Compound & Symmetry & System & Method & Remark & Highest-frequency Γ mode without LO–TO splitting [1/cm] & lab value \\
\hline
cubic LuH2 & - & - & PBEsol & without LO-TO splitting & 1205 & highest zone-centre phonon = 1200 cm⁻¹ (powder, Raman spectroscopy) \\
antifluorite Mg2Sn & Fm-3m & 1 GPa & MACE-MPA-0 (machine-learned potential) & without LO-TO splitting & 206 & Mg2Sn (antifluorite, Fm-3m) at ambient pressure: highest zone-centre phonon = 221 cm⁻¹ (ceramic, 300 K, Raman spectroscopy) \\
B2 YAg & - & - & LDA & without LO-TO splitting & 128 & - \\
PdNiSi4 & P4/mmm & - & MACE-MPA-0 (machine-learned potential) & without LO-TO splitting & 304 & - \\
PbFCl-type PbFI & - & - & PET-OMAD-S (machine-learned potential) & without LO-TO splitting & 253 & - \\
Pd2AgSn & P-6m2 & - & PET-OMat-S (machine-learned potential) & without LO-TO splitting & 184 & - \\
NiCoSi2 & P4/mmm & in the unit cell of RuCoSi2 & LDA & without LO-TO splitting & 358 & - \\
tetragonal YC2 & I4/mmm & +0.75% shear strain between [001] and [100] & PBEsol & without LO-TO splitting & 1646 & - \\
Hf2ZrC2N & P-3m1 & - & SevenNet-l3i5 (machine-learned potential) & without LO-TO splitting & 615 & - \\
ScGaAlN3 & P3m1 & - & PBEsol & without LO-TO splitting & 701 & - \\
alpha-Sn & Fd-3m & -0.5% biaxial strain in the (001) plane & r²SCAN & without LO-TO splitting & 190 & Sn (diamond cubic (alpha-Sn), Fd-3m): highest zone-centre phonon = 198 cm⁻¹ (film, 300 K, Raman spectroscopy) \\
NiGa2 & P-3m1 & - & PBE & without LO-TO splitting & 234 & - \\
ZrWTi2C4 & I-4m2 & - & PBEsol & without LO-TO splitting & 696 & - \\
SiC & P-6m2 & (0001)-plane biaxial strain: -0.5% & rev-vdW-DF2 & without LO-TO splitting & 1017 & unstrained SiC (3C (zinc blende), F-43m): highest zone-centre phonon = 797.5 cm⁻¹ (292 K, FTIR reflectance) \\
PtAl3 & P-6m2 & - & PET-OMAD-S (machine-learned potential) & without LO-TO splitting & 337 & - \\
CsCl-type RuGa & - & - & PBEsol & without LO-TO splitting & 223 & - \\
rock-salt HfC & - & - & PET-OMAD-S (machine-learned potential) & without LO-TO splitting & 400 & - \\
TaIrRh2 & P4/mmm & - & PET-OMAD-S (machine-learned potential) & without LO-TO splitting & 218 & - \\
LaAg & Pm-3m & - & r²SCAN & without LO-TO splitting & 96 & - \\
NaCl-type SnSb & - & - & PBE & without LO-TO splitting & 73 & - \\
InAlP2 & P3m1 & - & PET-OMAD-S (machine-learned potential) & without LO-TO splitting & 405 & - \\
double perovskite Ba2ZnWO6 & - & 8 GPa & PBEsol & without LO-TO splitting & 855 & Ba2ZnWO6 (Fm-3m) at ambient pressure: highest zone-centre phonon = 822 cm⁻¹ (powder, Raman) \\
B2AlP2Sb & I-4m2 & - & PBEsol & without LO-TO splitting & 648 & - \\
TaMoC2 & P-3m1 & - & LDA & without LO-TO splitting & 677 & - \\
B2 MgAg & Pm-3m & - & PBEsol & without LO-TO splitting & 210 & - \\
alpha-CsCl & - & 4.5 GPa & PET-OMAD-S (machine-learned potential) & without LO-TO splitting & 142 & CsCl (Pm-3m): highest zone-centre phonon = 101 cm⁻¹ (film, far-infrared transmission) \\
TaNb2C3 & P-3m1 & - & PET-OMat-S (machine-learned potential) & without LO-TO splitting & 620 & - \\
cuprite (Cu2O) & - & 16 GPa & PBEsol & without LO-TO splitting & 766 & Cu2O (cuprite, Pn-3m) at ambient pressure: highest zone-centre phonon = 605 cm⁻¹ (single crystal, infrared reflectance with Kramers-Kronig transformation) \\
full-Heusler YPd2Sn & - & - & PBEsol & without LO-TO splitting & 174 & - \\
CaCu5-type YCu5 & - & - & PBEsol & without LO-TO splitting & 282 & - \\
MgAgSn & F-43m & - & TPSS & without LO-TO splitting & 193 & - \\
L10 AuCu & - & - & PBEsol & without LO-TO splitting & 207 & - \\